Calculated properties

Formula; Symmetry; Case; Functional; Result; measured
FeNbSb half-Heusler; -; -; PBEsol; cell length a 5.888 Å; a = 5.953 Å (polycrystal, X-ray diffraction)
orthorhombic ordered Si0.5Ge0.25Sn0.25; No. 25; -; PBEsol; "cell length a 4.053 Å; lattice parameter b 4.079 Å; length of lattice vector c 5.792 Å"; -
tetragonal MnCuSb; No. 119; substitutional Pb on the Sb site (Pb(Sb)), 1 in 8; PBEsol; "cell length a 4.258 Å; length of lattice vector c 5.917 Å; average distance from the dopant site to its 4 nearest neighbors 2.636 Å; ΔV/V (per-atom volumes) 0.532 %"; -
orthorhombic Ta4HfC5; No. 71; -; PBE; "cell length a 3.186 Å; lattice parameter b 4.512 Å; length of lattice vector c 15.93 Å"; -
HfSnSiGeO8; I-4m2; -; r2SCAN; "cell length a 6.556 Å; length of lattice vector c 6.182 Å"; -
Sr2TiNbO6; I4/m; -; r2SCAN; "cell length a 5.612 Å; length of lattice vector c 7.974 Å"; -
hexagonal ordered Ta0.5Nb0.5C; No. 187; -; PBE; "cell length a 3.712 Å; length of lattice vector c 4.426 Å; crystal density 9.364 g cm⁻³; nearest-neighbor distance averaged over all atoms 2.143 Å; shortest nearest-neighbor distance 2.143 Å"; -
tetragonal ordered Ge0.9Si0.1; No. 119; -; r2SCAN; "cell length a 3.992 Å; length of lattice vector c 28.23 Å"; -
orthorhombic ordered KCl0.6Br0.4; No. 71; -; PBEsol; "cell length a 4.474 Å; lattice parameter b 6.359 Å; length of lattice vector c 22.46 Å; crystal density 2.399 g cm⁻³; nearest-neighbor distance averaged over all atoms 3.130 Å; shortest nearest-neighbor distance 3.105 Å"; -
moganite (SiO2); C2/c; -; r2SCAN; "cell length a 13.81 Å; lattice parameter b 4.858 Å; length of lattice vector c 8.723 Å; crystal density 2.629 g cm⁻³; nearest-neighbor distance averaged over all atoms 1.612 Å; β (conventional cell) 128.9 °"; SiO2 (hexagonal quartz-like): density 2.65 g/cm³
tetragonal Ti4Zr4N5; No. 115; -; r2SCAN; "cell length a 4.417 Å; length of lattice vector c 9.042 Å"; -
trigonal Zn2CaAsSb; No. 156; -; PBEsol; "cell length a 4.270 Å; length of lattice vector c 7.150 Å; crystal density 5.406 g cm⁻³; nearest-neighbor distance averaged over all atoms 2.670 Å; shortest nearest-neighbor distance 2.572 Å"; -